DFT results

rhombohedral Al₆N₅As [R3] by r2SCAN -> bulk modulus 169 GPa
IrMn [P4/mmm] by BEEF-vdW -> volume 13 Å³ per atom [lab value: volume 13.53 Å³/atom (diffraction)]